Simulation summary

We ran DFT (PBEsol) on In3Ga2P4Sb (No. 160) (-0.8% isotropic strain within the (0001) plane) and found that its volume per atom is 24.6 Å³ per atom. When Au3AsTe4 (No. 121) (+2.25% isotropic strain within the (001) plane) is calculated with r2SCAN meta-GGA, the volume per atom is 30.9 Å³ per atom. We ran r2SCAN+rVV10 on ThNI (No. 129) and found that its volume per atom is 26.1 Å³ per atom. When LaMn2AlGaC (No. 99) is calculated with DFT (PBEsol), the volume per atom is 14.6 Å³ per atom. We ran r2SCAN+D3(BJ)-ATM on MgPd2Al (No. 225) and found that its volume per atom is 14.7 Å³ per atom. When Zr4CuGa (No. 97) is calculated with PET-OMAD-S (machine-learned potential), the volume per atom is 19.1 Å³ per atom. We ran PET-OMat-S (machine-learned potential) on Ga2Al3As4P (R3m) and found that its volume per atom is 23.1 Å³ per atom. When L10 TaIr is calculated with r2SCAN-L, the volume per atom is 16.1 Å³ per atom. Measurements on TaIr (Pmma) find a volume of 15.47 Å³/atom (diffraction).